DFT results

| compound | symmetry | system | functional | mean atomic volume [Å3/atom] | experiment |
|---|---|---|---|---|---|
| NpAl2Si | P4/mmm, No. 123 | - | r2SCAN meta-GGA | 18.1 | - |
| YPtAl | Pnma | - | r2SCAN meta-GGA | 19.6 | - |
| CaEu2Pt2 | P-3m1, No. 164 | - | GGA-PBE | 30.3 | - |
| PaSn2O4Cl | P4/mmm | - | r2SCAN meta-GGA | 16.4 | - |
| Sc4O4SeS | P6_3/mmc, No. 194 | - | r2SCAN+rVV10 | 13.8 | - |
| LiScS2 | R-3m, No. 166 | - | r2SCAN meta-GGA | 17.9 | - |
| β-strontium dibromide | - | - | r2SCAN+rVV10 | 33.1 | SrBr2 (P4/n): volume = 32.08 Å³/atom (diffraction) |
| RhIrGa2 | Fm-3m, No. 225 | - | r2SCAN meta-GGA | 13.7 | - |
| SrSmAl6 | P-6m2, No. 187 | - | r2SCAN meta-GGA | 21.9 | - |
| Hf2O | P-3m1, No. 164 | - | r2SCAN meta-GGA | 15.3 | - |
| Ba2CuAu | Amm2 | - | GGA-PBE | 33.8 | - |
| Cs4LiAlO4 | I-4, No. 82 | - | GGA-PBE | 29.1 | - |
| vacancy-ordered double perovskite cesium titanium(IV) chloride | - | - | r2SCAN+rVV10 | 29.0 | volume = 29.64 Å³/atom (diffraction) |
| Pt3Ga2Si4 | P-3m1 | - | r2SCAN meta-GGA | 16.3 | - |
| Hf2Mo3C4 | C2/m, No. 12 | - | GGA-PBEsol | 12.0 | - |
| HfCd | P4/nmm, No. 129 | - | r2SCAN meta-GGA | 21.2 | - |
| AcPd2In3 | P6/mmm | - | GGA-PBE | 23.5 | - |
| Li4IrRe3O8F16 | Pmm2 | - | r2SCAN+rVV10 | 11.8 | - |
| Nb5AlSn3 | Imm2, No. 44 | - | r2SCAN meta-GGA | 19.5 | - |
| AgAuS2 | P2_1/c, No. 14 | - | r2SCAN meta-GGA | 20.5 | - |
| NaCl-type rubidium hydride | - | - | r2SCAN+rVV10 | 26.3 | volume = 27.35 Å³/atom (298 K, diffraction) |
| K2Hg(SeO3)2 | R-3m, No. 166 | - | r2SCAN meta-GGA | 16.5 | - |
| Os6B6H | P31m, No. 157 | no spin | r2SCAN meta-GGA | 9.8 | - |
| VNiB | Cmcm | - | r2SCAN meta-GGA | 9.5 | - |
| Rh6AgGe3As | P-6m2, No. 187 | - | r2SCAN meta-GGA | 15.0 | - |
| YScS3 | Pnma | - | r2SCAN meta-GGA | 21.3 | - |
| D011 nickel trialuminide | - | - | r2SCAN meta-GGA | 14.2 | - |
| NaSi2N3 | Cmc2_1, No. 36 | - | r2SCAN meta-GGA | 10.5 | volume = 10.59 Å³/atom (293 K, diffraction) |
| MgCr2Ge2 | I4/mmm, No. 139 | - | GGA-PBE | 16.6 | - |
| LaOF (lanthanum oxide fluoride) | F-43m, No. 216 | - | r2SCAN meta-GGA | 15.8 | LaOF (R-3m): volume = 15.96 Å³/atom (diffraction) |
| LiTlF4 | I4_1/a, No. 88 | - | r2SCAN+rVV10 | 11.6 | - |
| Ba2PtTiO6 | Fm-3m | - | r2SCAN meta-GGA | 12.9 | - |